{"formula": "ZrLa2CaO6", "sg": "R-3, rhombohedral", "xc": "GGA-PBEsol", "volume [Å³/atom]": 14.6}
{"formula": "Ir3Rh2CoSr3Ge6", "sg": "F222, orthorhombic", "xc": "MACE-MPA-0 (machine-learned potential)", "volume [Å³/atom]": 19.5}
{"formula": "Ba2CuAuAs2", "sg": "C2/m", "xc": "GGA-PBEsol", "volume [Å³/atom]": 25.7}
{"formula": "antiperovskite SnCa3O", "xc": "MACE-MPA-0 (machine-learned potential)", "volume [Å³/atom]": 23.1, "measured": "volume 22.59 Å³/atom (diffraction)"}
{"formula": "InZnHfSc", "sg": "P4mm, tetragonal", "xc": "r²SCAN", "volume [Å³/atom]": 19.8}
{"formula": "In8Au", "sg": "I4/mmm, tetragonal", "xc": "GGA-PBEsol", "volume [Å³/atom]": 24.1}
{"formula": "Cs2La2Bi2Se", "sg": "I4/mmm", "xc": "r²SCAN", "volume [Å³/atom]": 46.3}
{"formula": "In3PAs2", "sg": "Imm2, orthorhombic", "xc": "GGA-PBEsol", "volume [Å³/atom]": 27.3}
{"formula": "Sc2Ga3InN6", "sg": "R3, rhombohedral", "xc": "PET-OMat-S (machine-learned potential)", "volume [Å³/atom]": 13.5}
{"formula": "ThCr2Si2-type Co2LaP2", "xc": "SevenNet-0 (machine-learned potential)", "volume [Å³/atom]": 16.0}
{"formula": "Zn8Ta", "sg": "I4/mmm, tetragonal", "xc": "PET-OMat-S (machine-learned potential)", "volume [Å³/atom]": 15.1}
{"formula": "Ti2Hf4Si3Ge", "sg": "Amm2, orthorhombic", "xc": "PET-OMat-S (machine-learned potential)", "volume [Å³/atom]": 17.5}